HSEsol gives Pb$_3$ZnSe$_3$Te in R3m (remark: doubtful: this method may have relaxed the cell to another structure than the given one) a calculated smallest direct gap of 0.854 eV.

DFT (r2SCAN) gives ZrMnCoGe in F$\bar{4}$3m (-3% biaxial strain in the (001) plane) (remark: doubtful: the gap is so narrow that the bands may be crossed or inverted) a calculated smallest direct gap of 0.278 eV.

DD-r2SCANH+SOC gives ZnTiF6 in R-3 a calculated smallest direct gap of 9.496 eV.

SCAN predicts that Cs$_4$InF$_5$ in I4 has a calculated smallest direct gap of 4.266 eV.

hybrid DFT (HSE06) predicts that GaAlSSe$_2$ in Cc (-4.5% biaxial strain in the (001) plane, other dimensions held) has a calculated smallest direct gap of 3.278 eV, an energy relative to the unstrained cell of 29.43 meV/atom and a mean in-plane stress, positive in tension of -4.958 GPa.

M05-2X predicts that Tl$_2$HSeBr in P2$_1$/m has a calculated smallest direct gap of 4.553 eV.

GLLB-SC predicts that SnSiO$_4$ in I$\bar{4}$ has a calculated smallest direct gap of 6.845 eV.

DD-r2SCANH gives IBrCl$_2$ in P$\bar{1}$ (at 2 GPa) a calculated smallest direct gap of 3.043 eV.

MS2 predicts that Rb$_2$AuCl in Cmcm (+1.2% uniaxial strain along [010]) has a calculated smallest direct gap of 0.551 eV.

DFT (PBEsol) predicts that MgZnO2 in R3m (+3.6% biaxial strain in the (10-10) plane) has a calculated smallest direct gap of 1.402 eV. In experiments on MgZnO2 (alloy, P63mc), the band gap is 4.5 eV (film).

DD-r2SCANH+SOC gives SrV$_2$O$_6$ (strontium metavanadate) in C2/m (on the lattice of BaV2O6) a calculated smallest direct gap of 6.005 eV.

DFT (LDA) gives Sc2InN3 in P-3m1 (at 4 GPa) a calculated smallest direct gap of 1.979 eV.

r2SCAN+D4 predicts that Mg2AgInSe4 in I-42m (at 4 GPa) has a calculated smallest direct gap of 1.902 eV.

r2SCAN0 predicts that BeCu$_2$SnSeS$_3$ in P1 has a calculated smallest direct gap of 2.589 eV.

mBEEF predicts that RbLiPdF$_6$ in P312 has a calculated smallest direct gap of 3.085 eV.

GW (G₀W₀@r2SCAN) gives BTe in R3m a calculated smallest direct gap of 3.406 eV.

hybrid DFT (HSE06) gives Sr$_2$H$_3$Br in P$\bar{3}$m1 a calculated smallest direct gap of 3.072 eV, a hole mass (harmonic mean over directions) of 0.343 m_e, a shear modulus (Hill average) of 22.60 GPa, a Young's modulus (Hill average) of 56.10 GPa, an elastic constant C11 of 73.00 GPa and an elastic constant C12 of 27.65 GPa.

r2SCAN+D3(BJ) gives Ca$_2$AuO$_2$Br in R$\bar{3}$m (-4.5% biaxial strain in the (0001) plane, other dimensions held) a calculated smallest direct gap of 3.277 eV.

hybrid DFT (HSE06) predicts that Tl$_2$SnHg$_2$Te$_4$ in C2/m has a calculated smallest direct gap of 1.093 eV.

DFT (r2SCAN) predicts that KBa$_2$AgBr$_6$ in R3 has a calculated smallest direct gap of 3.767 eV.

DFT (r2SCAN) predicts that Ba2Sc2O5 in P4/mmm has a calculated smallest direct gap of 1.915 eV.

HSE06+D3(BJ) gives SbSeCl in P3m1 a calculated smallest direct gap of 1.405 eV.

hybrid DFT (HSE06) gives Ag2CdSe4 in I41/a (at 6 GPa) a calculated smallest direct gap of 1.241 eV.

sX-LDA predicts that orthorhombic ordered Mg0.5Hg0.5S0.25Se0.25Te0.5 in Cmm2 has a calculated smallest direct gap of 0.903 eV.